DFT results

KAgSiF6 [P312], neutral O interstitial, 27-atom cell by DFT-r2SCAN -> total magnetization of the cell 2 μ_B, highest spin magnetic moment among all atomic sites 1.051 μ_B
Hf<sub>2</sub>Nb<sub>2</sub>WC<sub>5</sub> [R3m], substitutional O impurity at the C site (next to 3 Hf and 3 W), 1 in 20 by TM -> near-Fermi-level density of states (DOS, window half-width ≈ 0.4 eV) 0.294 states/eV per atom
Mg<sub>2</sub>Zn<sub>3</sub>SSe<sub>4</sub> [Imm2], substitutional Cu impurity at the Mg site (next to 4 Se), 1 in 10 by MACE-MPA-0 (machine-learned potential) -> substitutional energy 2.16 eV
Y<sub>6</sub>P<sub>5</sub>As [C2/m], (010) slab, 17.9 Å film by DFT-PBEsol -> surface energy 1.66 J/m²
Hf<sub>2</sub>Zr<sub>2</sub>N<sub>3</sub> [C2/m], (001) slab, 10.8 Å film by DFT-HSE06 -> workfunction 3.50 eV
In<sub>2</sub>TiF<sub>6</sub> [C2/m] by DFT-r2SCAN (remark: doubtful: it relaxed to a cell whose proportions differ from the given one's by over 8%) -> polycrystalline shear wave velocity 1.210 km/s, Debye temperature derived from elastic moduli 153.4 K
wurtzite GaP, (11-20) slab, 5.7 Å film by HSE06@PBE -> electron affinity 4.31 eV [experimental value: GaP (cubic, F-43m): electron affinity = 4 eV]
AuCu3 [Pmmm] by EAM (force field) -> mean atomic volume 12.8 Å^3/atom [experimental value: AuCu3 (Pm-3m): volume = 13.08 Å³/atom (diffraction)]
Nb<sub>6</sub>WPt [I4/mmm], (100) slab, 9.2 Å film by PET-OMAD-S (machine-learned potential) -> surface energy 2.29 J/m²
ScTi<sub>4</sub>Rh<sub>5</sub> [P4/mmm], (101) slab, 11.7 Å film by DFT-r2SCAN -> near-Fermi-level density of states (DOS, window half-width ≈ 0.2 eV) 0.742 states/eV per atom
Mg2Mn2Te3Se [Fmm2] by DFT-PBEsol (remark: not the ground state) -> compression modulus 43 GPa
Zr<sub>2</sub>O [P-3m1] by HSE12 -> near-Fermi-level density of states (DOS, window half-width ≈ 0.2 eV) 0.219 states/eV per atom, mean Fermi velocity ⟨v<sub>F</sub>⟩ 7.468 10⁵ m/s
HfTi2C2N [I4mm], (110) surface, 8.8 Å film by DFT (LDA) -> near-Fermi-level density of states (DOS, window half-width ≈ 0.2 eV) 0.247 states/eV per atom
BeHg3Se2Te2 [Pmm2], Sb substituting for Se (next to 4 Hg), 1 in 8 by DFT-HSE06 -> calculated widest gap in the density of states around E<sub>F</sub> 0.231 eV, calculated E<sub>gap</sub> (HOMO-LUMO) 0.000 eV
Ti2Ni2GeSi [Pmc21], (010) surface, 21.1 Å film by DFT-r2SCAN -> workfunction 3.91 eV
PbZnS<sub>2</sub> [P3m1], neutral missing Pb atom (4-fold site), 32-atom cell by BEEF-vdW (remark: doubtful) -> total magnetization of the cell 0.445 μ_B, highest spin magnetic moment among all atomic sites 0.097 μ_B